Q: What does r2SCAN give for NaMgAs (P4/nmm)?
A: The volume is 22.8 Å^3/atom.
Experiment gives it a volume of 23.18 Å³/atom (diffraction).

Q: What does OFR2 give for cubic Sr2Ge (strontium germanide) (Fm-3m)?
A: The volume is 36.1 Å^3/atom.
In the lab, Sr2Ge (Pnma) shows a volume of 33.67 Å³/atom (diffraction).